Simulation summary

GGA-PBEsol gives rhombohedral AuSbSSe [R3m] (1 GPa) a lattice parameter a of 4.080 Å, a c of 22.73 Å, a volumetric mass density of 6.533 g cm⁻³, a mean distance to the closest neighbouring atom of 2.399 Å, a distance from selenium to the closest atom in its first coordination shell of 2.373 Å and a longest Se bond length in the first coordination shell of 2.373 Å.

r2SCAN+rVV10 gives GeSi2O6 [C222] (-0.5% biaxial strain in the (001) plane) a calculated smallest direct gap of 5.377 eV.

PET-MAD-S 1.6 (machine-learned potential) predicts that monoclinic AuHgPbSb2 [Cm] has a lowest Γ-point phonon frequency excluding acoustic modes (imaginary reported as negative) of 11.29 cm-1.

Experimentally, Te2P2O9 (Cc) has a band gap of 4.3 eV. GGA-PBEsol gives monoclinic Te2P2O9 [Cc] a calculated smallest direct gap of 3.672 eV.

MACE-MPA-0+D3(BJ) (machine-learned potential) predicts that monoclinic Al2TaNbO8 [Cm] (-1.5% biaxial strain parallel to (001)) has a V/N of 11.8 Å³ per atom.

GGA-PBE predicts that orthorhombic PbSnSTe [Pmmn] (+2.4% [001] uniaxial strain) has an average strain perpendicular to the loading direction of -0.628 %.

GGA-PBEsol gives tetragonal TiNi4As2 [P42/mnm] (uniaxial strain ∥ [110]: +3%, transverse dimensions constant) a mean distance to the closest neighbouring atom of 2.382 Å, a distance from nickel to the closest atom in its first coordination shell of 2.304 Å and a longest Ni bond length in the first coordination shell of 2.588 Å.

r²SCAN predicts that trigonal InAl2BAs4 [P3m1] has a formation energy from the elements of -0.21 eV atom⁻¹.

GGA-PBE predicts that alpha-copper indium diselenide (uniaxial strain ∥ [001]: -3%, transverse dimensions constant) has a lowest Γ-point phonon frequency excluding acoustic modes (imaginary reported as negative) of 52.97 cm-1.

GGA-PBEsol predicts that orthorhombic Zn2AgBiO4 [Pmc21] has a V/N of 13.5 Å³ per atom.

PET-MAD-S 1.6 (machine-learned potential) predicts that monoclinic Co2PdNiGe4 [Pm] (+1.5% biaxial strain parallel to (001)) has an E_strain of 6.644 meV atom⁻¹ and an average in-plane stress (σxx + σyy)/2 (tensile > 0) of 2.717 GPa.

mBJ gives CaGeO3 perovskite [Pnma] a calculated smallest direct gap of 3.663 eV.